Computed values

With PET-OMat-S (machine-learned potential), we obtain for ZrTiSiGe (Pm) (1/1 SL) a mean atomic volume of 17.0 Å3/atom.
Calculations on MnPtTe₂ (Pmma) with PET-OMat-S (machine-learned potential) yield a mean atomic volume of 22.1 Å3/atom.
With SevenNet-0 (machine-learned potential), we obtain for Cu₂NiSn (Cmcm) a mean atomic volume of 13.8 Å3/atom. Experimentally, Cu2NiSn (Fm-3m) has a volume of 13.26 Å³/atom (diffraction).
Calculations on aluminium antimonate (P6₃mc) with PET-OMat-S (machine-learned potential) yield a mean atomic volume of 24.0 Å3/atom.